Formula & Space group & Case & Method & Remark & Net magnetic moment [μB/atom] & measured \\
\hline
TlPtGd & Pnma & - & PBE+U & - & 2.42 & - \\
V2AlO4 & Fd-3m & - & LDA & - & 0.07 & - \\
Mn2Ge2Se3Te & Pm & -1.6% uniaxial strain parallel to [100] & LDA & - & 1.18 & - \\
VTi2HfO8 & Cm & -3% (001) biaxial strain & PBE & - & 0.08 & - \\
cubic perovskite FeBaO3 & - & moments aligned ferromagnetically & WC & - & 0.71 & FeBaO3 (cubic perovskite, Pm-3m): saturation moment per atom 0.7 μB (powder, in a saturating field, magnetisation) \\
Zr4Fe6CoSi6 & Im-3m & - & PBE & - & 0.29 & - \\
CoRu3 & P-6m2 & +1% (0001) biaxial strain & LDA & - & 0.26 & - \\
KCrGe3O8 & P-1 & - & PBE+U & - & 0.23 & - \\
V2ErYO8 & I-4 & +3% biaxial strain in (001), no Poisson relaxation & PBEsol & - & 0.25 & - \\
CrVNd2O6 & P4/mmm & - & PBE & - & 1.01 & - \\
AgV2O4 & Pmma & - & PBE+U & - & 0.43 & - \\
LaTiO3 & P-3m1 & at 10 GPa & LDA & - & 0.02 & LaTiO3 (phase not stated) at ambient pressure: saturation moment per atom 0.0014 μB (4.2 K, weak ferromagnet) \\
B2 CoTi & Pm-3m & - & WC & doubtful: the cell isn't fully relaxed & 0.00 & - \\
Ta2MnO6 & P4_2/mnm & - & PBE & - & 0.56 & - \\
Cr3FeO6 & R3 & - & PBEsol+U & - & 0.20 & - \\
Ni3PdCo2Fe2 & Pmm2 & - & LDA & - & 1.38 & - \\
AlTiY2O6 & Fm-3m & - & PBEsol & - & 0.04 & - \\
CrMoN2 & R-3m & - & PBE & not the ground state & 0.68 & - \\
Co12GdSi6 & R-3m & - & PBE+U & - & 0.05 & - \\
VLiNBr & P-6m2 & - & PBEsol & - & 0.10 & - \\
NiMn2Ba2F10 & C2/m & - & PBE+U & - & 0.00 & - \\
full-Heusler GaZrCo2 & - & - & AM05 & - & 0.23 & - \\
Fe2IrNi & P4/mmm & - & r2SCAN & - & 1.99 & - \\
NiFe & R-3m & - & revTPSS & - & 1.63 & NiFe (alloy, Fm-3m): saturation moment per atom 1.64 μB (magnetic induction) \\